1. SrAg2Al in R-3m: PBEsol bulk modulus 49 GPa
2. Sc2Ni3Rh3B4 in Cmmm: HISS bulk modulus 239 GPa
3. Rb2TaNbO6 in Amm2: MACE-MPA-0+D3(BJ) (machine-learned potential) bulk modulus 107 GPa
4. NbPt3 in P63/mmc: HSE06 bulk modulus 280 GPa
5. Ge2Y2S5 in P-3m1: BEEF-vdW bulk modulus 32 GPa
6. MgZrRhCu in F-43m: LDA bulk modulus 144 GPa
7. SrSnSe2 in R-3m: PBEsol bulk modulus 50 GPa
8. calcium wolframate in I4_1/amd: PET-OMAD-S (machine-learned potential) bulk modulus 77 GPa [experiment: CaWO4 (scheelite, I41/a): bulk modulus 74 GPa (powder, ADXRD in diamond-anvil cell)]
9. ScZrGa in I4mm: HSE06 bulk modulus 91 GPa
10. MgGa2Se3Te in P1: PBEsol bulk modulus 34 GPa
11. NbTaW in Imma: PBEsol bulk modulus 226 GPa
12. HfPt2Te6 in R-3: rev-vdW-DF2 bulk modulus 30 GPa
13. Ga4P2AsSb in I-42m: PBEsol bulk modulus 70 GPa
14. Y2TeH4 in R-3m: vdW-DF-cx bulk modulus 80 GPa
15. Sn2Si5Ge in Pm: PET-OMAD-S (machine-learned potential) bulk modulus 67 GPa
16. Li3Cu in Fm-3m: MACE-MPA-0 (machine-learned potential) bulk modulus 23 GPa